compound, symmetry, case, functional, remark, result, expt.
ordered AgIn0.5Ga0.5S2, I-42m, -, r²SCAN, -, formation energy -0.59 eV/atom, -
spinel CuInSnS4, Imma, -, "an optimally tuned hybrid (PBE-based, with a spin-orbit correction)", -, "theoretical excess of the least direct gap over the band gap, by the optimally tuned hybrid 0.17 eV", -
Er5As4Se, Immm, -, r²SCAN, -, formation energy -1.89 eV/atom, -
CrVO4-type VPO4, Cmcm, "double counting: following, bands: r2scan, kelvin: 1200, wavelength: 633", "r²SCAN+DMFT at 1200 K with no U on the anions, paramagnetic, at long wavelengths", -, long-wave refractive index by DMFT 1.89, -
Hf3MoZn2, Cmmm, (132) surface, r²SCAN, -, work function 4.27 eV, -
Sb8Te9(10-11) slab, R-3m, -, r²SCAN, perhaps lowered by a distortion, surface energy 0.27 J/m2, -
SrCu3As2, C2/m, -, "phonons alone in r²SCAN, at 300 K", -, mean free path of electrons at 300 K in r2SCAN 6.0 nm, -
Lu3Se2S2(31-1) slab, C2/m, -, r²SCAN+rVV10, -, work function 3.09 eV, -
Ba3Zr2O7, I4/mmm, -, r²SCAN+rVV10, -, formation energy -3.54 eV/atom, -
ordered MgSe0.75S0.25, R3m, -, r²SCAN, -, formation energy -1.50 eV/atom, -
ilmenite-type LiNbO3, R-3, -, HSE06+D3, -, net magnetic moment 0.00 μB/atom, -
BiScS3, R3c, (11-20) surface, r²SCAN+rVV10, -, surface energy 0.76 J/m2, -
hafnium monosulfide, P4/nmm, -, r²SCAN, -, shear modulus 76 GPa; Young's modulus 191 GPa, -
Ba5GeBr5, C2/m, -, r²SCAN, -, formation energy -1.91 eV/atom, -
ordered Mg0.4Cd0.2Zn0.4Te, I-4m2, -, "derived from AMSET without the carriers' screening of phonons (r²SCAN's bands fitted to HSE06's, with spin-orbit coupling), and from the phonons' Boltzmann equation (r²SCAN+rVV10)", -, peak figure of merit with holes at 900 K for the lattice scaled from 300 K 0.433, -
Y4S5, I4/m, "wavelength: 633, thickness: 10", r²SCAN, -, least plasma energy over polarisations 3.79 eV; ratio of the second-greatest to the greatest of the three principal plasma energies 0.74; width of the clear window above the lowest plasmon 0.88 eV; reflectance at 633 nm 39 %; plasmonic quality −ε1/ε2 at 633 nm 0.57; lightness L* 39, -
Pb3Zn3WO6(PO4)2, P321, -, r²SCANh, -, volume 13.7 Å³/atom, "volume 13.79 Å³/atom (293 K, diffraction)"
ordered GaSb0.5P0.5, I-42d, -, "AMSET without the carriers' screening of phonons (r²SCAN's bands fitted to HSE06's, with spin-orbit coupling)", -, rate at which polar phonons scatter electrons in the pure crystal at 600 K 17.0 per ps, -
InSb3S6, P21/m, -, r²SCAN+rVV10, -, shear modulus 19 GPa; Young's modulus 46 GPa, -
ZrVC2, R-3m, -, r²SCAN, -, density 6.34 g/cm³; energy above competing phases 147 meV/atom; cohesive energy 7.05 eV/atom; states at Fermi level 0.43 per eV per atom, -
CaZn2Ge2, I4/mmm, (114) surface, r²SCAN+rVV10, -, surface energy 0.80 J/m2, -
Sr3Ni4Zn4, Immm, -, r²SCAN, -, theoretical band gap 0.00 eV, -
Na2Sn(BO3)2, R-3, -, r²SCAN, -, volume 10.8 Å³/atom, -
YAu8Al4, I4/mmm, -, r²SCAN, -, bulk modulus 117 GPa, -